DFT results

compound; symmetry; system; measured; theory; remark; result
La2SbSe; Fd-3m; -; -; AM05; -; density of states within about 0.4 eV of the Fermi energy 0.435 states/eV per atom
La2IrO5 (lanthanum iridium oxide); #87; under biaxial strain of +1.6% in the (100) plane; -; r2SCAN meta-GGA; -; mean atomic volume 15 Å^3/atom
ScAlCl6 (scandium aluminum chloride); -; atomically thin sheet, in-plane ε_xx = ε_yy = +1.5%; -; HSE06 hybrid DFT; -; EA 3.7 eV
Ge3Pb6C; R3m; -; -; PET-OMAD-S (machine-learned potential); without LO-TO splitting; highest phonon wavenumber at q = 0 (without LO–TO splitting) 426 cm-1
Sn3Ge2; Cm; +3.6% shear strain between [100] and [010]; -; GFN1-xTB (tight binding); -; "strain energy E_s -1.321 meV/atom; shear stress σ_s -0.606 GPa"
δ′-NTi2; #141; +2.4% axial strain in the [001] direction; unstrained NTi2 (I41/amd): volume = 12.58 Å³/atom (diffraction); OFR2; -; mean atomic volume 13 Å^3/atom
intermetallic Mn2NiZn3; #123; -; -; MACE-MPA-0 (machine-learned potential); -; wavenumber of the lowest-lying optical phonon at the Brillouin zone centre (negative if imaginary) 106.0 cm-1
MgY3Ga2; P4/mmm; -; -; PET-MAD-S 1.6 (machine-learned potential); without LO-TO splitting; highest phonon wavenumber at q = 0 (without LO–TO splitting) 225 cm-1
BaCu2Se2 (barium copper selenide); #62; under biaxial strain of +3% in the (001) plane; -; DFT (PBEsol); -; "harmonic average of the effective mass of holes over crystal directions 0.284 m_e; median optical transition energy 3.567 eV; strain energy E_s 12.13 meV/atom; half-trace of the in-plane stress tensor (compression negative) 2.937 GPa"
CdGeK2SSe3; #36; -; -; DFT (PBEsol); -; calculated bandgap 1.8 eV
intermetallic Ca2IrPdZn; #44; -; -; r2SCAN meta-GGA; -; mean atomic volume 21 Å^3/atom
intermetallic Ir7Pd2; #189; -; -; DFT (PBEsol); -; incompressibility 329 GPa
intermetallic Sc5PtAg4; #123; -; -; r2SCAN meta-GGA; -; mean atomic volume 19 Å^3/atom
La2FeRu2Ni; C2/m; -; -; r2SCAN meta-GGA; -; mean distance between the iron site and the 12 closest atoms 2.913 Å
C28H16S2; #14; under 4.5 GPa pressure; -; rVV10; -; calculated bandgap 1.4 eV
Ag5PdAl9; R3; +1.2% biaxial strain in the (10-10) plane; -; HSE06 hybrid DFT; -; calculated bandgap 0.0 eV